Calculated properties

alpha-uranium(VI) oxide (space group P-3m1) by DD-r²SCANH => computed widest gap near the Fermi level 2.899 eV, computed gap between filled and empty levels 2.899 eV [measured: UO3 (P-3m1): band gap = 2.26 eV (film, UV-vis spectroscopy)]
ordered InP0.5As0.5 (space group P3m1), Si-on-P substitution (Si_P) (site 3 of 4), sublattice concentration 1/12 by r²SCAN => computed widest gap near the Fermi level 0.324 eV, computed gap between filled and empty levels 0.000 eV
KHgTlTe (space group F-43m), Bi substituting for Te, 1 in 8 by r²SCANh (remark: doubtful: the k-mesh, or the interpolation on it, may be too coarse) => computed widest gap near the Fermi level 0.811 eV
MgTiTa2O8 (space group C2), neutral Ta vacancy (8-fold site), 48-atom cell by MN15 (remark: doubtful) => computed widest gap near the Fermi level 3.468 eV
In3Ga2P2Sb3 (space group C2), Sn-on-In substitution (Sn_In) (site 1 of 2), sublattice concentration 1/9 by HSE06 => computed widest gap near the Fermi level 0.552 eV, computed gap between filled and empty levels 0.000 eV
CoS2O6F2 (cobalt(II) fluorosulfate) (space group P-3) by rMS-RPBEl => computed widest gap near the Fermi level 1.869 eV, computed gap between filled and empty levels 1.869 eV
MgCdZn6O8 (space group P3m1), neutral Mg on the Zn site (Mg_Zn) (site 1 of 2), 32 atoms per supercell by HSE06 => computed widest gap near the Fermi level 2.554 eV, computed gap between filled and empty levels 2.554 eV
tetragonal PbTiO3 (space group P4mm), Sr substituting for Pb, 1 in 8 by PBEsol => computed widest gap near the Fermi level 1.655 eV, computed gap between filled and empty levels 1.655 eV
ordered Hg0.25Zn0.75S (space group P-43m), Ag-on-Hg substitution (Ag_Hg), sublattice concentration 1/4 by r²SCAN => computed widest gap near the Fermi level 1.746 eV, computed gap between filled and empty levels 0.000 eV
RbK2Cu3As2 (space group R-3m), Ge substituting for As, 1 in 8 by revM11 (remark: doubtful) => computed widest gap near the Fermi level 5.308 eV, computed gap between filled and empty levels 5.308 eV
CuBSSe (space group Cc), Br substituting for S, 1 in 10 by HSE06 => computed widest gap near the Fermi level 1.126 eV, computed gap between filled and empty levels 0.950 eV, net spin moment of the cell 1 μB, largest spin moment on one atom 0.240 μB
Cu2ZnSiS4 (space group Pc), Bi substituting for Si, 1 in 4 by AM05 (remark: doubtful: the moment doesn't fit the electron count, so bands are partly filled on this k-mesh) => computed widest gap near the Fermi level 1.742 eV, computed gap between filled and empty levels 0.000 eV [measured: undoped Cu2ZnSiS4 (β): optical gap = 3.2 eV (powder, approximate, edge from α/β mixture, diffuse reflectance)]
Si (space group C2/m) by HSE06 => computed widest gap near the Fermi level 1.190 eV, computed gap between filled and empty levels 1.190 eV [measured: Si (cubic, Fd-3m): band gap = 1.11 eV]
Ge2ZrF8 (space group C2/m) by LC-ωPBE => computed widest gap near the Fermi level 11.07 eV, computed gap between filled and empty levels 11.07 eV
La2YLuO6 (space group P2_1/c), Sr-on-La substitution (Sr_La), sublattice concentration 1/8 by r²SCAN => computed widest gap near the Fermi level 4.822 eV, computed gap between filled and empty levels 0.000 eV
CdHg2SeTe2 (space group C2), In-on-Cd substitution (In_Cd), sublattice concentration 1/4 by HSE06 => computed widest gap near the Fermi level 0.552 eV, computed gap between filled and empty levels 0.000 eV
Sn3PtS4Se4 (space group P1) by HSE06+D3(BJ) => computed widest gap near the Fermi level 1.312 eV, computed gap between filled and empty levels 1.312 eV
SnGe4SiN8 (space group F-43m) by HSE06 => computed widest gap near the Fermi level 3.256 eV, computed gap between filled and empty levels 3.256 eV
ordered Si0.5Ge0.25Sn0.25 (space group P3m1) by HSE06 => computed widest gap near the Fermi level 0.418 eV, computed gap between filled and empty levels 0.418 eV
SrIn2N2 (space group P63/mmc), neutral Sr vacancy, 40-atom cell by HSE06 (remark: doubtful: the moment doesn't fit the electron count, so bands are partly filled on this k-mesh) => computed widest gap near the Fermi level 0.564 eV, computed gap between filled and empty levels 0.000 eV, net spin moment of the cell 1.5 μB, largest spin moment on one atom 0.098 μB
V2OF4 (space group P-1), neutral O vacancy, 28-atom cell by PBEsol (remark: doubtful: it relaxed to a cell whose proportions differ from the given one's by over 8%) => computed widest gap near the Fermi level 0.243 eV, computed gap between filled and empty levels 0.000 eV
WAlO4 (space group C2/m), Bi-on-W substitution (Bi_W), sublattice concentration 1/8 by PBEsol => computed widest gap near the Fermi level 0.455 eV, computed gap between filled and empty levels 0.000 eV
WMo2VTe8 (space group P3m1) by HSE06 => computed widest gap near the Fermi level 0.466 eV, computed gap between filled and empty levels 0.466 eV, largest spin moment on one atom 1.487 μB
Ga2Al2P3Sb (space group Amm2), Te-on-Sb substitution (Te_Sb), sublattice concentration 1/4 by PBEsol => computed widest gap near the Fermi level 0.281 eV, computed gap between filled and empty levels 0.000 eV
Ga14Al2SiAs15 (space group C2) by LDA => computed widest gap near the Fermi level 0.464 eV, computed gap between filled and empty levels 0.000 eV
K2YSbTe4 (space group P2/m) by HSE06 => computed widest gap near the Fermi level 1.706 eV, computed gap between filled and empty levels 1.706 eV
ordered CdS0.25Se0.75 (space group P3m1), Hg-on-Cd substitution (Hg_Cd) (site 3 of 8), sublattice concentration 1/24 by PBEsol => computed widest gap near the Fermi level 0.454 eV, computed gap between filled and empty levels 0.454 eV
BaSi2 (barium disilicide) (space group Pnma), Br-on-Si substitution (Br_Si) (site 1 of 3), sublattice concentration 1/16 by M06-SX (remark: doubtful: a missing or small moment may come from starting with too little spin, or none) => computed widest gap near the Fermi level 0.523 eV, computed gap between filled and empty levels 0.000 eV, net spin moment of the cell 0.000 μB, largest spin moment on one atom 0.000 μB [measured: undoped BaSi2 (Pnma): band gap = 1.3 eV]
AgAlSnTe4 (space group I-4) by WC => computed widest gap near the Fermi level 0.350 eV, computed gap between filled and empty levels 0.350 eV
Cd3S2Te (space group P6_3mc) by MS2 => computed widest gap near the Fermi level 0.247 eV, computed gap between filled and empty levels 0.247 eV
CdZn5S6 (space group R3), Cl-on-S substitution (Cl_S) (site 4 of 4), sublattice concentration 1/12 by HSE06 => computed widest gap near the Fermi level 2.635 eV, computed gap between filled and empty levels 0.000 eV
La2ZnPtO6 (space group C2/m), Li-on-Zn substitution (Li_Zn), sublattice concentration 1/4 by r²SCAN => computed widest gap near the Fermi level 2.149 eV, computed gap between filled and empty levels 0.000 eV